DFT results

With PET-OMATPES (a learned potential that was trained on r²SCAN), at its own relaxed structure and not DFT's, we obtain for Ni3Nb (space group #59) an energy of formation of -0.25 eV/atom. Experimentally, Ni3Nb (Pmmn) has a formation enthalpy of -127.2 kJ/mol (powder, calorimetry).

With PBE, we obtain for Cd2EuP2 (space group #164) an energy of formation of -0.63 eV/atom.

With HSE06, we obtain for Cs2CO3 (space group #14) an energy of formation of -1.78 eV/atom. In experiments on it, the formation enthalpy is -1119 kJ/mol (298 K).

Calculations on Heusler FeCo2Ge with revPBE+D3 yield an energy of formation of -0.24 eV/atom. When FeCo2Ge (Fm-3m) is measured, the formation enthalpy is -46 kJ/mol (give or take 0.022, at 298 K, by direct synthesis calorimetry).

With r2SCAN, we obtain for Ga3Rh (space group #136) an energy of formation of -0.43 eV/atom. Experiment gives Ga3Rh (P42/mnm) a formation enthalpy of -179.6 kJ/mol (powder, high-temperature direct synthesis calorimetry).

With revTPSS, we obtain for A15 GaMo3 an energy of formation of -0.22 eV/atom. In the lab, it shows a formation enthalpy of -0.172 eV/atom (powder, high-temperature direct synthesis calorimetry).

With LAK, we obtain for tetragonal CsAuI3 perovskite (space group I4/mmm) an energy of formation of -0.84 eV/atom.

With PBE+D3, we obtain for AuRbCl4 (space group #15) an energy of formation of -1.06 eV/atom. In the lab, AuRbCl4 (C2/c) shows a formation enthalpy of -614 kJ/mol, or -1.06 eV/atom (isoperibol solution calorimetry).

Calculations on rock-salt PbSe with r²SCAN-L yield an energy of formation of -0.68 eV/atom. Experiment gives PbSe (Fm-3m) a formation enthalpy of -100 kJ/mol (cubic, 298 K).

Calculations on rutile-type MgH2 with OFR2 yield an energy of formation of -0.24 eV/atom. When MgH2 (P42/mnm) is measured, the formation enthalpy is -73.2 kJ/mol (α, rutile).

With RPBE, we obtain for bixbyite In2O3 (space group Ia-3) an energy of formation of -1.40 eV/atom. Experimentally, In2O3 (Ia-3) has a formation enthalpy of -925.8 kJ/mol (298 K, Kubaschewski thermochemical tables).

Calculations on chalcopyrite GaCuTe2 with revPBE+D3 yield an energy of formation of -0.15 eV/atom. In the lab, it shows a formation enthalpy of -168.2 kJ/mol.

Calculations on orthorhombic LaFeO3 (space group Pnma) with r2SCAN yield an energy of formation of -2.80 eV/atom. Experiment gives it a formation enthalpy of -1351 kJ/mol (compiled experimental thermochemistry).

With PET-OMat (a learned potential that was trained on PBE), at its own relaxed structure and not DFT's, we obtain for tetragonal Mn2B (space group I4/mcm) an energy of formation of -0.38 eV/atom. In experiments on it, the formation enthalpy is -91.6 kJ/mol (tetragonal, 298 K).

With r²SCAN0, we obtain for Ti3O7H2 (space group #12) an energy of formation of -2.75 eV/atom.

With r²SCANh, we obtain for AlScO3 perovskite (space group #62) an energy of formation of -3.61 eV/atom.